Calculated properties

Crystal	Symmetry	System	Functional	Remark	Result	observed
Li2CdSiO4	No. 20	+0.5% uniaxial strain along [001]	GGA-PBE	-	energy relative to the unstrained cell 0.056 meV/atom; uniaxial stress, positive in tension 0.416 GPa	-
alpha-pentatantalum trisilicide	No. 140	started as Fmmm	MACE-MPA-0 (machine-learned potential)	-	formation energy -0.62 eV per atom	formation enthalpy -76 kcal/mol (298 K)
greenockite (cadmium(II) sulfide)	-	-	GGA-PBE	-	hole mass (harmonic mean over directions) 0.336 m_e; shear modulus (Hill average) 17.45 GPa; Young's modulus (Hill average) 47.27 GPa; elastic constant C11 78.97 GPa; elastic constant C12 45.27 GPa	hole mass 0.8 m_e (wurtzite), shear modulus 15 GPa (hexagonal, 293 K, polycrystal average from single-crystal data), Young's modulus 45 GPa, C11 90.7 GPa, C12 50.4 GPa (single crystal, 298 K)
Cd2SeTe	No. 156	-0.8% biaxial strain in the (0001) plane	PET-OMat-S (machine-learned potential)	-	energy relative to the unstrained cell 0.895 meV/atom; mean in-plane stress, positive in tension -0.553 GPa	-
CuPt-ordered InGaP2	R3m	on the lattice of InAlP2	GGA-PBEsol	-	mean distance to the nearest neighbour 2.405 Å; mean distance from the Ga site to its 4 nearest neighbours 2.406 Å	-
Co3Fe intermetallic	No. 221	-	GGA-PBE	-	volume 11.2 Å³ per atom	-
NiCuAl2	P3m1	-	EAM (force field)	doubtful: it relaxed to a cell whose proportions differ from the given one's by over 8%	volume 14.1 Å³ per atom	-
monoclinic indium(II) selenide	-	-	PBE+D3(BJ)	-	density 6.215 g/cm³; mean distance to the nearest neighbour 2.688 Å; lattice constant a 11.88 Å; lattice constant b 4.138 Å; lattice constant c 4.505 Å; β of the conventional cell 110.8 °	InSe (phase not stated): density 5.55 g/cm³
Sn5Ge3O8	No. 8	at 1 GPa	LDA	-	computed smallest direct gap 1.498 eV	-
LaNaOS	No. 129	-	LDA+U	-	electron effective mass 0.36 electron masses	-
gallium aluminum nitride Ga3AlN4	No. 215	-2% biaxial strain in the (001) plane	GGA-PBEsol	-	static dielectric constant 9.6	-
TiTaO4	Cmmm	-	SevenNet-l3i5 (machine-learned potential)	-	volume 11.5 Å³ per atom	-
titanium orthosilicate	No. 65	-	SevenNet-l3i5 (machine-learned potential)	-	bulk modulus 222 GPa	-
CaVAsBr	No. 25	-	GGA-PBEsol	-	density of states within about 0.2 eV of the Fermi level 0.472 states/eV per atom; mean Fermi velocity 2.784 10⁵ m/s; spin polarisation near the Fermi level 99.65 %; largest spin moment on one atom 2.377 μB	-
indium gallium selenide In3GaSe4	No. 156	-1% uniaxial strain along [11-20]	SevenNet-l3i5+D3(BJ) (machine-learned potential)	-	energy relative to the unstrained cell 0.395 meV/atom; uniaxial stress, positive in tension -0.453 GPa	-
Mn3Co3GaGe	P4mm	+2% uniaxial strain along [001]	GGA-PBEsol	-	computed band gap 0.00 eV	-